DFT results

GW (G0W0 from PBE) gives hexagonal aluminium nitride [P63/mmc] a calculated minimum direct energy gap of 6.775 eV. As measured, AlN (F-43m) has a smallest direct gap of 5.93 eV (film, spectroscopic ellipsometry).
PBE+D3(BJ) gives trigonal ordered AlSe0.75S0.25 [P3m1] a calculated minimum direct energy gap of 2.212 eV.
LDA (VWN) predicts that 2H-InCuO2 [P63/mmc] (at 3 GPa) has a calculated minimum direct energy gap of 0.637 eV.
hybrid DFT (HSE06) gives tetragonal ordered ZnS0.5Se0.5 [P-4m2] (under biaxial strain of +1.6% in the (110) plane) a calculated minimum direct energy gap of 2.511 eV.